DFT results

[PBEsol] VCu3 (space group I4/mmm, no. 139): atomic volume = 11.8 A^3/atom
[revPBE0] α-molybdic anhydride, manganese replacing molybdenum, 12.5% Mn substitution: calculated maximum gap around the Fermi energy = 2.602 eV, calculated energy of the lowest unoccupied state relative to the highest occupied state = 2.602 eV, net spin magnetic moment per cell = 1 Bohr magnetons, largest atomic spin magnetic moment = 1.084 Bohr magnetons [observed: undoped MoO3 (orthorhombic alpha-MoO3, Pnma): band gap 3.2 eV]
[r2SCAN] Be12Ti (space group I4/mmm), Sc substituting for Ti, 1 in 4: energy of substitution = 0.40 eV
[TM] Pd2Se3 (space group R-3c, no. 167), sulfur replacing selenium, 1 of 24 replaced: DOS near EF (about ±0.4 eV) = 0.530 states/eV per atom
[HSE06] SrPd4Si4(101) (space group I4/m, no. 87), thickness t = 8.0 Å: work function Φ = 4.48 eV
[r2SCAN] Au5Ag (space group P-6m2, no. 187), gallium replacing gold (site 3 of 3), 5% Ga substitution (remark: doubtful: the k-mesh, or the interpolation on it, may be too coarse): DOS near EF (about ±0.4 eV) = 0.318 states/eV per atom
[HISS] Ca4Ni3Bi8 (space group P-4m2, no. 115): DOS near EF (about ±0.4 eV) = 0.512 states/eV per atom
[r2SCAN] Ta2TiC3 (space group P-3m1, no. 164), neutral titanium-on-tantalum antisite defect (site 1 of 2), supercell size: 48 atoms: DOS near EF (about ±0.4 eV) = 0.295 states/eV per atom